cubic inverse perovskite Ca3GeO, +1.5% [001] uniaxial strain by HSE06 hybrid DFT => calculated band gap 0.42 eV; vs measured: unstrained Ca3GeO (Imma): band gap = 0.8 eV (powder, diffuse reflectance)